First-principles data

Formula  Space group  System  expt.  Functional  Remark  Result
Ti$_{2}$CoIn  C2/m, No. 12  (100) surface, t$_{film}$ = 12.3 Å  -  HSEsol  -  workfunction 3.01 eV
TbNiAl2  Cmcm  (001) surface, 10.3 Å film  -  DFT-PBEsol  -  total magnetic moment per atom 1.50 μB/atom
Pt$_{2}$ZnGa$_{2}$  P4/mbm, No. 127  (100) surface, t$_{film}$ = 13.9 Å  -  vdW-DF-C09  -  workfunction 4.84 eV
ordered WTe$_{0.25}$S$_{1.75}$  Pm, No. 6  -  -  HSE06+D3(BJ)  -  E$_{form}$ -0.73 eV per atom
KAgF$_{5}$  C2/m, No. 12  -  -  DFT (r2SCAN)  -  minimum interatomic distance 1.910 Å
BaMnAl$_{3}$  Pm$\bar{3}$m, No. 221  -  -  DFT (r2SCAN)  -  bulk modulus B 71 GPa
orthorhombic indium orthovanadate  -  Ga$_{V}$, 1 out of 6  -  hybrid DFT (HSE06)  -  substitution energy E$_{sub}$ 6.84 eV
SrMg$_{5}$Zn$_{2}$  Immm, No. 71  In$_{Mg}$ (10-fold site), 1 out of 15  -  hybrid DFT (HSE06)  -  density of states N(E) averaged over approximately E$_{F}$ ± 0.4 eV 0.404 states/eV per atom
MgZrCo  Cmcm, No. 63  -  -  r2SCAN+rVV10  -  V/N 18.2 A^3/atom
monostrontium ruthenate  P6$_{3}$/mmc, No. 194  -  SrRuO3 (Pnma): bulk modulus = 171.5 GPa (polycrystal, speeds of sound)  SevenNet-l3i5 (machine-learned potential)  -  bulk modulus B 123 GPa
CuZn$_{2}$Al  Pmmn, No. 59  (100) surface, t$_{film}$ = 4.3 Å  -  hybrid DFT (HSE06)  doubtful  workfunction 4.39 eV
silicon diphosphate  P2$_{1}$/c, No. 14  Ga$_{Si}$, 1 out of 4  -  BLYP  doubtful: it includes the strain energy of another functional's geometry  substitution energy E$_{sub}$ 3.81 eV
Hf$_{3}$Ru$_{2}$Ga  P4/mmm, No. 123  -  -  DFT (r2SCAN)  -  bulk modulus B 170 GPa
B$_{2}$NP  P$\bar{4}$m2, No. 115  (100) surface, t$_{film}$ = 4.3 Å  -  HISS  doubtful  workfunction 5.70 eV
Mg$_{2}$RhAl$_{3}$  R$\bar{3}$m, No. 166  Ir$_{Rh}$, 12.5% Ir doping  -  DFT-PBEsol  -  density of states N(E) averaged over approximately E$_{F}$ ± 0.4 eV 0.358 states/eV per atom
Pd$_{5}$Ni  R32, No. 155  (10$\bar{1}$0) surface, t$_{film}$ = 8.1 Å  -  GAM  -  total magnetic moment per atom 0.44 μB/atom
CuSiAsS  R3m, No. 160  (11$\bar{2}$0) surface, t$_{film}$ = 7.5 Å  -  DFT (LDA)  doubtful: it includes the strain energy of another functional's geometry  E$_{surf}$ 0.77 J/m²
MgHfZrZn  P4mm  W substituting for Hf, 1 in 8  -  BEEF-vdW  doubtful: it includes the strain energy of another functional's geometry  substitution energy E$_{sub}$ 1.14 eV
ordered GeS$_{0.25}$Se$_{0.75}$  P2$_{1}$/m, No. 11  two-dimensional structure, number of layers: 3  GeS0.25Se0.75 (alloy, Pnma): band gap = 1.27 eV (nanostructure, diffuse reflectance)  r2SCAN+rVV10  -  computed band-gap energy 1.36 eV
ordered Ga$_{0.2}$Al$_{0.8}$N  I$\bar{4}$, No. 82  (100) surface, t$_{film}$ = 7.0 Å  -  hybrid DFT (HSE06)  -  E$_{surf}$ 4.29 J/m²
trilithium niobate  Pmn2$_{1}$, No. 31  (110) surface, t$_{film}$ = 8.5 Å  -  hybrid DFT (HSE06)  -  computed band-gap energy 6.57 eV
KNaPH  P3m1, No. 156  (11$\bar{2}$0) surface, t$_{film}$ = 12.4 Å  -  HISS  doubtful: it includes the strain energy of another functional's geometry  E$_{surf}$ 0.37 J/m²
Mo4Se3Te5  Pm  Al substituting for Mo (site 4 of 4), 12.5% Al  -  DFT (r2SCAN)  doubtful: the moment doesn't fit the electron count, so bands are partly filled on this k-mesh  net spin magnetisation per cell 0.556 Bohr magnetons; maximum spin magnetic moment on a single atom 0.454 Bohr magnetons
MgSnP  P4/nmm, No. 129  -  -  r2SCAN+SOC  doubtful: it includes the strain energy of another functional's geometry  E$_{form}$ -0.37 eV per atom
LaGa2Si2  P-3m1  (11-20) surface, 12.8 Å film  -  DFT (r2SCAN)  -  workfunction 3.75 eV
TiAl3  I4/mmm  Zr substituting for Ti (site 1 of 2), 25% Zr  -  DFT (r2SCAN)  -  density of states N(E) averaged over approximately E$_{F}$ ± 0.4 eV 0.346 states/eV per atom
PtCu$_{2}$Al  F$\bar{4}$3m, No. 216  (110) surface, t$_{film}$ = 4.2 Å  -  HSE12s  -  computed band-gap energy 0.00 eV
Ga$_{4}$NP$_{2}$As  Cm, No. 8  S$_{P}$ (site 2 of 4), 1 out of 12  -  r2SCAN+SOC  doubtful: it includes the strain energy of another functional's geometry  substitution energy E$_{sub}$ 0.36 eV
SrPtZn  P$\bar{6}$m2, No. 187  (11$\bar{2}$0) surface, t$_{film}$ = 4.3 Å  -  r2SCAN+rVV10  -  E$_{surf}$ 1.00 J/m²
La$_{2}$Au$_{4}$Ga$_{3}$Sb  P$\bar{4}$m2, No. 115  Sn$_{Sb}$, 1 out of 4  -  DFT (r2SCAN)  -  unit cell dimension a 4.475 Å; c-axis lattice parameter 10.93 Å; mean dopant-site bond length (CN = 4) 2.735 Å; relative variation of the volume per atom -0.171 %
ZrNbSe$_{4}$  P2/m, No. 10  -  -  r2SCAN+D3(BJ)  -  V/N 23.5 A^3/atom
Ti2TaMoSi4  Pmm2  -  -  DFT (r2SCAN)  -  unit cell dimension a 3.240 Å; b-axis lattice constant 7.870 Å; c-axis lattice parameter 4.693 Å